hcp Y (P63/mmc) | BEEF-vdW | bulk modulus K: 42 GPa [lab value: bulk modulus 40 GPa (hcp, equation of state fit)]
As2Zn (P21/c) | RPBE | a-axis length: 9.498 Å | unit cell dimension b: 7.883 Å | unit-cell parameter c: 8.234 Å | lattice angle β: 102.53 deg [lab value: a = 9.287, b = 7.691, c = 8.01 Å (X-ray diffraction, on the paper's own axes)]
alpha-NaO3V (C2/c) | AM05 | volume per atom: 14.7 Å^3/atom [lab value: NaO3V (Cc): volume 13.74 Å³/atom (diffraction)]
AuSe (C2/m) | r2SCANh | theoretical direct gap Eg^dir: 1.76 eV
CaZn2 (Imma) | PBEsol | volume per atom: 20.1 Å^3/atom
F5Mo (C2/m) | r2SCAN+D4 | E_f: -2.69 eV/atom [lab value: formation enthalpy -1385 kJ/mol]
zinc-blende SeZn (F-43m), r²SCAN-relaxed geometry | HSE06 with spin-orbit coupling | theoretical direct gap Eg^dir: 2.28 eV [lab value: band gap 2.7 eV (bulk)]
α-CW | HSE06 | E_f: -0.18 eV/atom [lab value: formation enthalpy -40.16 kJ/mol (powder, 298.15 K, combustion calorimetry)]
Li2MoO6Te (P21/c) | optB88-vdW | a-axis length: 5.383 Å | unit cell dimension b: 13.129 Å | unit-cell parameter c: 8.458 Å | lattice angle β: 124.84 deg
Zn2SiO4 (R-3) | HSEsol | a-axis length: 13.867 Å | unit-cell parameter c: 9.235 Å [lab value: a = 13.938, c = 9.31 Å (willemite)]
CsCl-type GaRu | PBE+D3 | volume per atom: 13.5 Å^3/atom [lab value: volume 13.64 Å³/atom (diffraction)]
α-Ag3O4V | PBEsol | a-axis length: 9.897 Å | unit cell dimension b: 5.008 Å | unit-cell parameter c: 10.013 Å | lattice angle β: 115.31 deg [lab value: a = 10.176, b = 4.978, c = 10.214 Å (single crystal, 100 K, single-crystal X-ray diffraction, on the paper's own axes)]
hexagonal CdSe, geometry: r2SCAN-rVV10 | an optimally tuned hybrid with spin-orbit coupling | theoretical Eg: 1.92 eV [lab value: band gap 1.7 eV (bulk)]
B11Li6O22Rb5 (C2), r²SCAN-relaxed geometry | B3LYP | theoretical direct gap Eg^dir: 6.54 eV
Sn2Ta2O7 (Fd-3m) | vdW-DF3-opt2 | a-axis length: 10.655 Å [lab value: a = 10.48 Å (diffraction)]
Cu2ZnSnS4 (I-4) | r2SCAN+rVV10 | theoretical direct gap Eg^dir: 0.48 eV